monoclinic HfSn2S2Se4 (space group Cm), uniaxial [010] strain of +0.8%
functional: HSE06+D3
V/N: 26 Å3/atom

tetragonal SrCu2Ga2 (space group P4/nmm)
functional: DFT-PBEsol
V/N: 18 Å3/atom

orthorhombic RuCo2IrRh2Al6 (space group Pmm2)
functional: PET-OMat-S (machine-learned potential)
V/N: 13 Å3/atom

4H-ZnS (space group P6_3mc)
functional: DFT-HSE06
V/N: 20 Å3/atom
experimental value: volume 19.81 Å³/atom (4-layer polytype, diffraction)

CrFePt6 (space group P4/mmm), -0.8% biaxial strain in the (110) plane
functional: DFT-PBEsol
V/N: 14 Å3/atom

monoclinic CeP5 (space group P2_1/m)
functional: BEEF-vdW
remark: doubtful
V/N: 20 Å3/atom

tetragonal MoPd4 (space group I4/m), +1% equibiaxial strain in (001)
functional: DFT-r2SCAN
V/N: 15 Å3/atom

rhombohedral ScAuTe2 (space group R-3m)
functional: DFT-PBEsol
V/N: 25 Å3/atom